Computed values

Q: What does DFT (PBEsol) give for Cr2Mn3Al (space group P4/mmm)?
A: The volume is 11.1 Å³/atom.

Q: What does DFT (PBEsol) give for Sc4W3S (space group Cmmm)?
A: The volume is 18.5 Å³/atom.

Task: estimate the GFN1-xTB (tight binding) result for AlW8 (space group I4/mmm).
Answer: volume 16.6 Å³/atom

When RhAs (Pnma) is measured, the volume is 15.09 Å³/atom (diffraction).
Task: estimate the PET-OMAD-S (machine-learned potential) result for RhAs (space group Pnma).
Answer: volume 15.3 Å³/atom